BaCa$_{2}$S$_{3}$ in #164, at the lattice parameters of BaSr$_{2}$S$_{3}$ by HSE06 hybrid DFT -> calculated smallest direct gap 3.846 eV
Li$_{2}$MgGeS$_{4}$ in #82 by DFT (PBEsol) -> formation energy -1.06 eV/atom
BiCuO$_{4}$ in #65, (001) biaxial strain, ε = -0.5% by HISS (remark: doubtful: it relaxed to a cell whose proportions differ from the given one's by over 8%) -> lowest optical phonon at the zone centre (negative if imaginary) -448.3 cm⁻¹
MnFePtAl in F-43m by RPA@PBEsol (remark: doubtful: it includes the strain energy of another functional's geometry) -> formation energy -0.47 eV/atom
ScCuS$_{2}$ in #160 by r2SCAN meta-GGA -> static dielectric constant 17.4
D03 Fe$_{3}$Ge, (110) biaxial strain, ε = +1% by r2SCAN meta-GGA (remark: without LO-TO splitting) -> highest zone-center phonon 287 cm-1
rock-salt aluminum nitride, (110) biaxial strain, ε = -3% by PET-OMAD-S+D3(BJ) (machine-learned potential) -> volume 7.7 Å³/atom [experimental value: unstrained AlN (P63mc): volume = 10.43 Å³/atom (diffraction)]
Ga3AlP2Bi2 in Amm2 by r2SCAN meta-GGA -> formation energy -0.17 eV/atom
La$_{2}$In$_{2}$Se$_{5}$S in #8 by rVV10 -> formation energy -1.19 eV/atom
WCu$_{2}$Ni in #139 by SevenNet-0 (machine-learned potential) -> formation energy 0.18 eV/atom
CaGeF$_{6}$ in #148 by HSEsol+SOC -> bulk modulus 10 GPa
TaMo$_{2}$C in #194 by DFT-LDA -> density of states within about 0.2 eV of the Fermi level 0.763 states/eV per atom
AlSnTe$_{3}$ in #162 by optB86b-vdW -> electron effective mass 0.08 m_e
LaAuO$_{2}$ in #166 by PET-OMAD-S (machine-learned potential) -> volume 18.9 Å³/atom
In$_{3}$Al$_{4}$P$_{4}$As$_{3}$ in #160 by r2SCAN meta-GGA (remark: without LO-TO splitting) -> highest zone-center phonon 454 cm-1
ditungsten nitride in #166, at a pressure of 8 GPa by r2SCAN meta-GGA -> lowest optical phonon at the zone centre (negative if imaginary) 97.32 cm⁻¹